a learned potential, on a structure that the potential relaxed and DFT didn't run on MgGa2As2 [R-3m] finished: V_MLIP (MLIP-relaxed geometry, not DFT-relaxed) = 21.03 Å³/atom, E_f (MLIP energy and geometry, not DFT-relaxed) = -0.425 eV per atom, MLIP energy above competing phases (MLIP-relaxed structure, no DFT relaxation) = 82 meV per atom
r²SCAN+rVV10 run on NdCoSi [P213] finished: bulk modulus B0 = 112 GPa
r²SCAN+rVV10 run on LiIn2Al2As3Se2 [I-4m2] finished: volume per atom = 24.9 Å³/atom
DFT-r2SCAN run on Y2Ti(AsF6)4F6 [C2/m] finished: calculated lowest direct bandgap = 4.95 eV
DFT-PBEsol run on Sc6Hg2B10Bi [P3m1] finished: net spin moment = 0.00 Bohr magnetons per atom
DFT-HSE06 run on magnesium mercury zinc oxide (Mg2HgZnO4) [Pmn21] finished: calculated band gap Eg = 2.23 eV
r²SCAN+rVV10 run on bismuth aluminum oxide (BiAlO4) [Cmmm] finished: shear modulus = 102 GPa, E = 262 GPa
r²SCAN, initial state alone run on thallium niobium selenide (Tl3Nb2Se4) [R3m], element: Tl finished: average thallium 4f7/2 XPS binding energy (initial-state estimate) = 117.86 eV, range of initial-state Tl 4f7/2 binding energies across sites = 0.26 eV
RPA, on RPBE's structures run on intermetallic MgRhIn2 [Cmcm], (0 0 1)-oriented surface, sites: 2 finished: RPA adsorption energy of CO = -0.81 eV
DFT-r2SCAN run on AgCu3I4 [Pmn21], (230) surface finished: ionization potential (IP) = 5.13 eV
r²SCAN+rVV10 run on Li3InSiSe5 [Pna21] finished: shear modulus = 15 GPa, E = 38 GPa
r²SCAN+U run on Ni4AlCrTi9O25 [P21] finished: crystallographic density Dx = 4.23 g/cc, energy relative to the most stable decomposition products = 38 meV per atom
DFT-r2SCAN run on BaCa4O5 [I4/m] finished: net spin moment = 0.00 Bohr magnetons per atom
DFT-r2SCAN run on CsBa2La4Al3Ti2Ta2O22 [P4/mmm] finished: E_f = -3.44 eV per atom
DFT-r2SCAN run on intermetallic Ni3Pt8Cu [C2/m], (1 1 -1)-oriented surface finished: E_ads(F) from r2SCAN = -0.16 eV
DFT-r2SCAN run on zinc hafnium nitride (ZnHfN2) [P3m1], neutral V_N finished: ΔM_tot per vacancy = 0.00 μB
DFT-r2SCAN run on Sc2Co5NiB [I4mm] finished: energy relative to the most stable decomposition products = 87 meV per atom, density of states at the Fermi level = 0.61 per eV per atom
r²SCAN+rVV10 run on Cs3AsSe3 [P213], (1 0 0)-oriented surface finished: semilocal ionization energy = 3.87 eV, CBM depth below vacuum (semi-local functional) = 1.57 eV
DFT-r2SCAN run on intermetallic Ba7Ru8Ga24 [P4/mmm] finished: volume per atom = 22.9 Å³/atom
r²SCAN+rVV10 run on Fe4C13O12S4 [P-1] finished: volume per atom = 15.8 Å³/atom [measured: volume = 17.31 Å³/atom (296 K, diffraction)]
r²SCAN+rVV10 run on thallium silver cadmium telluride (TlAgCdTe2) [Pnma] finished: E_f = -0.32 eV per atom
HSE06+D3 run on CsAl3Sb2Te2 [R3m] finished: E_f = -0.32 eV per atom
the study of a defect (r²SCAN+rVV10, against HSE06's band edges) run on cesium cadmium indium sulfide (CsCdInS3) [C2/c], Na_Cd finished: defect formation energy for a midgap Fermi level, minimized over the allowed atomic chemical potentials = 0.63 eV
TDDFT on the F centre (PBE0, in an embedded cluster) run on ordered Ba0.75Sr0.25F2 [I4/mmm] finished: TDDFT mean energy of the F-centre absorption band = 2.36 eV, lowest F-center absorption energy (TDDFT) = 2.08 eV, splitting of the F-center band components at the TD-DFT level = 0.52 eV
DFT-r2SCAN run on SrB12O19 [Pmn21], interstitial H finished: binding energy for single-H insertion = -3.19 eV, relaxation volume Ω_rel of an interstitial hydrogen atom = 6.1 Å^3, change in total cell magnetisation on addition of one hydrogen atom = 1 μB
r²SCAN+rVV10 run on intermetallic CsTi2ZnBi5 [Cmmm] finished: shear modulus = 15 GPa, E = 38 GPa
r²SCAN+rVV10 run on Na3Mg4CdOF11 [Pm], (1 0 -1)-oriented surface finished: surface formation energy = 0.85 J m-2
DFT-r2SCAN run on Sc6Ni12Pt4Si7 [F-43m] finished: shear modulus = 79 GPa, E = 206 GPa
DFT-r2SCAN run on gallium aluminum phosphide (Ga2AlP3) [Cc] finished: E_f = -0.60 eV per atom
DFT-r2SCAN run on Ta6Nb2C5As4 [P2/m], spin-paired calculation finished: crystallographic density Dx = 11.04 g/cc, cohesive energy (E_coh) = 7.04 eV per atom, density of states at the Fermi level = 0.32 per eV per atom
the study of doping limits (r²SCAN+rVV10, against HSE06's band edges) run on Na2Li4LaSb2As [R3m] finished: Fermi-level limit for hole doping, measured upward from the top of the valence band = -0.54 eV, n-type pinning energy below the CBM = -0.15 eV
DFT-r2SCAN run on bismuth copper sulfide (BiCu3S3) [P212121] finished: volume per atom = 19.2 Å³/atom [measured: volume = 19.26 Å³/atom (diffraction)]